1. rhombohedral Au3TaSe3S (R3m): PBE bulk modulus B 31 GPa
2. B1 InN: PBE bulk modulus B 162 GPa [experiment: bulk modulus = 170 GPa]